DFT results

TiNi (titanium nickelide) (space group P-6m2), at 7.5 GPa; PBEsol; mean atomic volume: 12.5 A^3/atom [observed: TiNi (P21/m) at ambient pressure: volume = 13.69 Å³/atom (diffraction)]
InAg3O2 (space group Pmma); r2SCAN; mean atomic volume: 18.2 A^3/atom
ordered SnS0.6Se1.4 (space group Cm); rev-vdW-DF2; mean atomic volume: 25.9 A^3/atom
Al5BN3P3 (space group Cm), at 3 GPa; r2SCAN; mean atomic volume: 13.6 A^3/atom
GeSSe (space group P3m1); PBE+D3(BJ); mean atomic volume: 20.8 A^3/atom
L12 PdAu3 (space group Pm-3m), +3% uniaxial strain along [001]; PET-OMat-S (machine-learned potential); mean atomic volume: 17.3 A^3/atom
NaTl-type LiCd (space group Fd-3m); PBE; mean atomic volume: 18.8 A^3/atom
Au9Ag2CuIn3 (space group P3m1); PBE; mean atomic volume: 20.9 A^3/atom
TiPtCuAl3 (space group Amm2), at 1.5 GPa; PBEsol; mean atomic volume: 14.2 A^3/atom
NiH (nickel monohydride) (space group P4_2/mmc); PBEsol; mean atomic volume: 6.8 A^3/atom
rock-salt HfC (space group Fm-3m); TPSS; mean atomic volume: 12.5 A^3/atom
cubic perovskite strontium zirconium trioxide; LDA; mean atomic volume: 13.8 A^3/atom [observed: SrZrO3 (Pnma): volume = 13.79 Å³/atom (diffraction)]
Ga3AlP4 (space group R3m); PBEsol; mean atomic volume: 20.2 A^3/atom
lanthanum dititanate pyrochlore; PET-MAD-S 1.6 (machine-learned potential); mean atomic volume: 12.9 A^3/atom [observed: La2Ti2O7 (P21): volume = 12.65 Å³/atom (diffraction)]
ordered PbS0.75Se0.125Te0.125 (space group R-3m), under uniaxial strain of -1% in the [0001] direction; WC; mean atomic volume: 27.3 A^3/atom
Ge2SbAlTe5 (space group P3m1), +1% biaxial strain in the (0001) plane; rev-vdW-DF2; mean atomic volume: 28.7 A^3/atom